formula & space group & system & method & result & measured \\
\hline
Ac$_2$Ge$_3$O$_9$ & I23, cubic & - & r²SCAN & volume 13.2 Å³/atom & - \\
fergusonite NbYO$_4$ & C2/c, monoclinic & temperature: 600 & Boltzmann equation in PET-MAD, on a structure that the potential relaxed and DFT didn't & share of the lattice thermal conductivity that is tunnelling between modes at 600 K by the Boltzmann equation in a learned potential 25 %; share of the heat-carrying phonons' scattering that is by four-phonon collisions at 600 K by the Boltzmann equation in a learned potential 13 %; free path beyond which half of the heat is carried at 600 K by the Boltzmann equation in a learned potential 4.8 nm & - \\
Rb$_3$GeO$_3$ & C2/m, monoclinic & - & r²SCAN & volume 20.7 Å³/atom & - \\
Zr$_5$Ir$_3$N (zirconium iridium nitride) & P6$_3$/mcm, hexagonal & - & r²SCAN, Reuss's bound at 300 K & Reuss bulk modulus at 300 K by r2SCAN 184.1 GPa & - \\
CaCd$_2$ intermetallic & P6$_3$/mmc, hexagonal & - & r²SCAN & volume 24.9 Å³/atom & - \\
PbTeO$_3$ & R3m, rhombohedral & - & a calculation of effective masses (r²SCAN on HSE06's structure, without spin-orbit coupling) & mean hole mass in r2SCAN 0.47 mₑ; density-of-states mass of the electrons 0.38 mₑ; electron mass in the lightest direction 0.36 mₑ; electron mass in the heaviest direction 0.46 mₑ; electrons' distance to the next band at their edge 0.40 eV; density-of-states mass of the holes 0.47 mₑ & - \\
LaMgSb$_2$ (lanthanum magnesium antimonide) & P4/nmm, tetragonal & - & r²SCAN+rVV10 & energy of formation -0.92 eV/atom & - \\
FeO (iron oxide) & P4/nmm, tetragonal & - & r²SCAN & largest atomic moment 3.47 μB; magnetisation 0.00 T; size of the spin polarisation at Fermi level 0.0 % & FeO (Fm-3m): ordered moment = 4.03 μB (for Fe, for the composition Fe₀.₉₉O, at 8 K, by neutron diffraction, on a powder) \\
Zr$_2$Se$_3$ (zirconium selenide) & R3m, rhombohedral & - & r²SCAN+D4, for the best-conducting or the mean polarisation & photon energy at which transitions between bands give an ε2 of 1 for the best-conducting or the mean polarisation 0.69 eV; energy of the lowest plasmon for the best-conducting or the mean polarisation 0.58 eV & - \\
LaIr2Si2 & I4/mmm & - & r²SCAN & volume 17.7 Å³/atom & volume = 17.18 Å³/atom (diffraction) \\
ScZrP$_2$ (scandium zirconium phosphide) & P4/mmm, tetragonal & - & phonons alone in r²SCAN, at 300 K & mean free path of electrons at 300 K in r2SCAN 7.8 nm & - \\
NH4In2I3 & P-42m & - & rev-vdW-DF2 & net moment 0.00 μB/atom & - \\
CsCd2As2H & I4mm & - & r²SCAN & computed least direct gap 0.94 eV & - \\
CsLiN$_6$ & I$\bar{4}$2d, tetragonal & - & r²SCAN+rVV10 & change of the mean refractive index with pressure 28.30 10⁻³ per GPa; largest acousto-optic figure of merit for longitudinal sound 38.6 10⁻¹⁵ s³/kg; largest Brillouin figure n⁷p²/ρv 645 10⁻⁹ m² s/kg & - \\
NaLaCu$_2$Sb$_2$ (sodium lanthanum copper antimonide) & P$\bar{6}$m2, hexagonal & - & anisotropic Eliashberg theory in r²SCAN & superconducting temperature by anisotropic Eliashberg theory in r2SCAN 0.0 K & - \\
AcZnGaH (actinium zinc gallium hydride) & P3m1, trigonal & - & r²SCAN & energy of formation -0.52 eV/atom & - \\